DFT results

## Mg1 Mo1 O6 Te1 (P21212, #18)
hybrid DFT (HSE06) results
theoretical smallest direct gap: 4.266 eV

## N (P42/mnm), at 4 GPa
DD-PBE0 results
theoretical smallest direct gap: 12.36 eV
measured: N2 (Pa-3): optical gap = 8.5 eV (film, 6 K, VUV absorption)

## CO2 (Pbcn), at 4 GPa
DFT (LDA) results
theoretical smallest direct gap: 6.504 eV

## Bi5SbS4Te5 (P3m1), +2% biaxial strain in the (0001) plane
HSE06+D3 results
theoretical smallest direct gap: 0.603 eV
energy relative to the unstrained cell: 6.150 meV/atom
mean in-plane stress, positive in tension: 1.625 GPa